Simulation summary

BLYP gives rhombohedral ScTaPd<sub>2</sub>Ge<sub>2</sub> in R3m, #160 an atomic volume of 20 Å³ per atom.
When unstrained SrSnO3 (perovskite, Pnma) is measured, the optical gap is 4.06 eV. HSE06@PBE predicts that rhombohedral SrSnO<sub>3</sub> in R-3, #148 (-3% uniaxial deformation along [0001], cell otherwise fixed) has a calculated band gap of 4.5 eV.
DFT-LDA predicts that trigonal ordered In<sub>0.5</sub>Ga<sub>0.5</sub>N in P3m1, #156 has a formation enthalpy of -0.4 eV atom⁻¹.
GGA-PBE gives a two-dimensional crystal of PbSnO<sub>2</sub> (both in-plane lattice constants changed by +3.2%) an avg. in-plane σ<sub>2D</sub> (tension > 0) of 1.685 N/m.
GGA-PBEsol gives Mg2SSe in R-3m (+1.2% biaxial strain in the (11-20) plane) (remark: doubtful) a m<sub>e</sub>* of 0.31 mₑ.
As measured, InN (P63mc) has a bulk modulus of 126 GPa (wurtzite). GFN1-xTB (tight binding) predicts that wurtzite InN in P63mc has a bulk modulus B of 77 GPa.
PET-OMAD-S (machine-learned potential) gives trigonal Cd<sub>3</sub>Hg<sub>3</sub>S<sub>5</sub>Se in P3m1, #156 (-3% equibiaxial strain in (0001), other strain components zero) a strain energy of 19.71 meV atom⁻¹ and an average in-plane stress (tensile positive) of -4.351 GPa.
Experiment gives K2CuF4 (I4/mmm) a volume of 15.64 Å³/atom (diffraction). PET-OMat-S (machine-learned potential) predicts that orthorhombic K<sub>2</sub>CuF<sub>4</sub> in Fmmm, #69 (remark: not the ground state) has an atomic volume of 16 Å³ per atom.
BLYP+D3 gives KGe3P3 in Pmc21 (+1.2% biaxial strain in the (001) plane) an atomic volume of 27 Å³ per atom.
GGA-PBEsol predicts that a two-dimensional crystal of InTe has an in-plane ⟨Y<sub>2D</sub>⟩ of 42.27 N/m.
GGA-PBE gives Sc2AlGa3P6 in Cm (at 1.5 GPa) a unit-cell parameter a of 11.44 Å, a length of lattice vector b of 5.163 Å, a unit-cell parameter c of 7.561 Å, a calculated density of 3.874 g cm⁻³, a mean distance to the closest neighbouring atom of 2.419 Å and an average nearest-neighbor distance at the 5-coordinate P site of 2.564 Å.
DFT-LDA gives tetragonal ZnBi<sub>2</sub>TiO<sub>6</sub> in P4/mmm, #123 an atomic volume of 12 Å³ per atom.
GGA-PBE predicts that Ni2Cu2InGa in P-6m2 has an atomic volume of 14 Å³ per atom.
GGA-PBE gives cubic RuCu<sub>2</sub> in Fm-3m, #225 (constrained to the CoCu<sub>2</sub> lattice) a mean Fermi velocity ⟨v<sub>F</sub>⟩ of 2.613 10⁵ m/s, an elastic stiffness coefficient c<sub>11</sub> of 202.7 GPa, an elastic stiffness coefficient c<sub>12</sub> of 213.2 GPa, an elastic stiffness coefficient c<sub>44</sub> of -22.75 GPa and a maximum local spin moment of 1.317 μ_B.
DFT-LDA predicts that Na2Cl3 in R-3c has a unit-cell parameter a of 7.305 Å, a unit-cell parameter c of 14.01 Å, a calculated density of 2.344 g cm⁻³ and a mean distance to the closest neighbouring atom of 2.692 Å.
r2SCAN meta-GGA gives cubic Sb in Pm-3m, #221 a mean Fermi velocity ⟨v<sub>F</sub>⟩ of 16.52 10⁵ m/s.
r2SCAN+SOC predicts that hexagonal CuC<sub>6</sub> in P6/mmm, #191 (remark: doubtful: it relaxed to a cell whose proportions differ from the given one's by over 8%) has an atomic volume of 9 Å³ per atom.
HSE06 hybrid DFT predicts that trigonal Ga<sub>4</sub>Te<sub>2</sub>SeS in P3m1, #156 has a calculated band gap of 1.2 eV.
GGA-PBEsol predicts that monoclinic SnCd<sub>3</sub>Se<sub>2</sub>Te<sub>2</sub> in C2/m, #12 (+1% equibiaxial strain in (001)) has a unit-cell parameter a of 13.95 Å, a length of lattice vector b of 4.224 Å, a unit-cell parameter c of 7.138 Å, a calculated density of 6.982 g cm⁻³, a mean distance to the closest neighbouring atom of 2.855 Å and a minimum first-shell distance around Sn of 2.942 Å.
GGA-PBE gives hcp Ag in P63/mmc (+1.5% biaxial strain in the (0001) plane) a near-Fermi-level density of states (DOS, window half-width ≈ 0.2 eV) of 0.295 states/eV per atom, a mean Fermi velocity ⟨v<sub>F</sub>⟩ of 13.11 10⁵ m/s, a strain energy of 3.738 meV atom⁻¹ and an average in-plane stress (tensile positive) of 2.219 GPa.
PW91 gives hexagonal YFe<sub>5</sub> in P6/mmm, #191 (-3% equibiaxial strain in (0001)) a calculated band gap of 0.0 eV.
GGA-PBEsol gives cubic CuNi<sub>4</sub>GaSe<sub>8</sub> in F-43m, #216 (-1.5% equibiaxial strain in (110)) a calculated density of 6.571 g cm⁻³, a mean distance to the closest neighbouring atom of 2.377 Å, a minimum first-shell distance around Cu of 2.367 Å and a distance from Cu to its farthest first-shell neighbor of 2.375 Å.
PBE+D3(BJ) gives hexagonal B<sub>2</sub>NP in P-6m2, #187 (remark: without LO-TO splitting) a highest-frequency Γ mode without LO–TO splitting of 1348 1/cm.
GGA-PBEsol predicts that Sr2BiTaO6 in Pmm2 (at 4 GPa) has a unit-cell parameter a of 3.943 Å, a length of lattice vector b of 7.629 Å, a unit-cell parameter c of 5.216 Å, a calculated density of 6.997 g cm⁻³, a mean distance to the closest neighbouring atom of 2.074 Å and a minimum first-shell distance around O of 1.861 Å.